First-principles data

15R-silicon carbide (R3m) by GGA-PBEsol (remark: doubtful: the k-mesh, or the interpolation on it, may be too coarse) → mean lattice thermal conductivity at 300 K 383.1 W/(m K), lattice thermal conductivity along the c axis at 300 K 314.4 W/(m K), mean lattice thermal conductivity at 300 K with a single isotope of each element 431.4 W/(m K); vs observed: SiC (4H, P63mc): thermal conductivity = 4.9 W/(cm K) (300 K), thermal conductivity = 345 W/(m K) (single crystal, along c, 300 K, semi-insulating)
ordered Ga$_{0.5}$Al$_{0.5}$As (P3m1), +1.2% uniaxial strain along [0001] by PBE0 → computed smallest direct gap 2.180 eV
Zn$_{2}$SrAs$_{2}$ (P$\bar{3}$m1), on the lattice of SrZn2Sb2 by GGA-PBEsol → shear modulus (Hill average) 21.77 GPa, Young's modulus (Hill average) 49.12 GPa, elastic constant C11 53.10 GPa, elastic constant C12 3.37 GPa, elastic constant C13 7.16 GPa, elastic constant C33 57.00 GPa
Al$_{2}$InAs$_{2}$Sb (I$\bar{4}$m2) by PET-OMAD-S (machine-learned potential) → shear modulus (Hill average) 28.92 GPa, Young's modulus (Hill average) 74.13 GPa, elastic constant C11 103.0 GPa, elastic constant C12 23.19 GPa, elastic constant C13 43.67 GPa, elastic constant C33 82.01 GPa
Nb2VB6 (R-3m) by PET-OMAD-S (machine-learned potential) → transverse speed of sound in a polycrystal 5.552 km/s, elastic Debye temperature 885.8 K
tantalum phosphide (I4$_{1}$md), at 4 GPa by GGA-PBE → computed band gap 0.00 eV; vs observed: TaP (I41md) at ambient pressure: band gap = 0 eV (metallic, no gap)
PdW$_{2}$B$_{2}$ (Immm) by LDA → computed band gap 0.00 eV
antifluorite lithium sulfide, +1.5% biaxial strain in the (110) plane by GGA-PBEsol → shear modulus (Hill average) 32.46 GPa, Young's modulus (Hill average) 76.08 GPa, energy relative to the unstrained cell 1.815 meV/atom, mean in-plane stress, positive in tension 1.395 GPa, Poisson's ratio (Hill average) 0.172
defect chalcopyrite CdIn2Te4 (I-4) by GGA-PBE → computed smallest direct gap 0.851 eV; vs observed: smallest direct gap = 1.25 eV
epsilon-titanium hydride (I4/mmm), +2.25% shear strain between [001] and [110] by r²SCAN → density of states within about 0.2 eV of the Fermi level 0.317 states/eV per atom, mean Fermi velocity 2.805 10⁵ m/s, Drude plasma energy (mean over directions) 3.232 eV, resistivity times mean free path, ρλ (mean over directions) 16.43 10⁻¹⁶ Ω m², energy relative to the unstrained cell 0.195 meV/atom, shear stress 0.412 GPa
α-GeTe (R3m), +1.5% biaxial strain in the (0001) plane, other dimensions held by r²SCAN → energy relative to the unstrained cell 3.945 meV/atom, mean in-plane stress, positive in tension 1.597 GPa
Ga$_{3}$P$_{2}$N (P3m1) by GGA-PBEsol → density 4.616 g/cm³, mean distance to the nearest neighbour 2.153 Å, lattice constant a 3.637 Å, lattice constant c 8.952 Å, mean distance from the N site to its 4 nearest neighbours 2.112 Å
β-H$_{2}$CdO$_{2}$, +1% biaxial strain in the (0001) plane by PBE+D3(BJ) → lattice constant a 3.576 Å, lattice constant c 4.536 Å, density 4.839 g/cm³, mean distance to the nearest neighbour 1.242 Å, strain normal to the (0001) plane -0.856 %; vs observed: unstrained H2CdO2 (CdI2 type, P-3m1): a = 3.48, c = 4.67 Å; unstrained H2CdO2 (P-3m1): density = 4.79 g/cm³ (given as specific gravity)
Zn$_{2}$HgSSe$_{2}$ (I$\bar{4}$m2) by GGA-PBE → bulk modulus 55 GPa
rock-salt BaSe (Fm-3m), -1.5% biaxial strain in the (001) plane by GGA-PBEsol → density 5.230 g/cm³, mean distance to the nearest neighbour 3.229 Å, shortest distance from Se to its first shell of neighbours 3.229 Å, longest distance from Se to its first shell of neighbours 3.292 Å, strain normal to the (001) plane 0.421 %; vs observed: unstrained BaSe (cubic, Fm-3m): density = 5.02 g/cm³ (298 K)
bcc chromium by GGA-PBEsol → Poisson's ratio (Hill average) 0.299, longitudinal speed of sound in a polycrystal 7.701 km/s, transverse speed of sound in a polycrystal 4.126 km/s, elastic Debye temperature 614.7 K; vs observed: Poisson's ratio = 0.21 (isotropic), longitudinal speed of sound = 6.5 km/s (298 K), transverse speed of sound = 4.005 km/s (polycrystal, 293 K), Debye temperature = 630 K (bcc)